According to HSE06+BSE, monoclinic GeO₈P₂Sr in C2/m has a binding energy of the lowest direct exciton of 1.215 eV and a refractive index at 589 nm with excitons of 1.744.
As measured, LaMg3 (Fm-3m) has a volume of 26.16 Å³/atom (diffraction). According to r2SCAN, tetragonal LaMg₃ in I4/mmm has a volume of 27.3 Å³ per atom.
According to GW (G₀W₀@r2SCAN), InCdF3 in Pm-3m has a calculated band gap of 5.51 eV.
According to BEEF-vdW, tetragonal BaNa₂S₂ in I4/mmm has a calculated band gap of 2.52 eV.
According to HSE06, orthorhombic C₄TaTiV₂ in Pmm2 has a density of states within about 0.2 eV of the Fermi level of 0.288 states/eV per atom.
At the optB86b-vdW level, monoclinic CoIrRu₂Sc₂ in C2/m (remark: doubtful: it includes the strain energy of another functional's geometry) shows a formation energy of -0.49 eV per atom.
According to PBEsol, rhombohedral FeRe₃ScTi in R3m has a calculated band gap of 0.00 eV.
At the TPSS level, rhombohedral As₄B₄InN in R3m (+2.4% biaxial strain parallel to (101̄0), zero out-of-plane strain) (remark: doubtful: the gap is so narrow that the bands may be crossed or inverted) shows a calculated smallest direct gap of 0.069 eV.
According to r2SCAN, Pb3ZnSeTe3 in Amm2 has a calculated smallest direct gap of 1.040 eV.
According to PBEsol, Na2LiTaO4 in Cm (remark: doubtful: the cell and its end members may not have kept one structure) has an energy of mixing from Li3TaO4 and Na3TaO4 in the C2/m structure of 23.82 meV/atom.
At the HSE06 level, Li2HgSiS3Te in Cm shows a volume of 22.8 Å³ per atom.
According to HSE06, tetragonal F₆InNaRb₂ in I4/m (biaxial ε∥ = +2.4%, (110) plane) has a calculated band gap of 7.61 eV.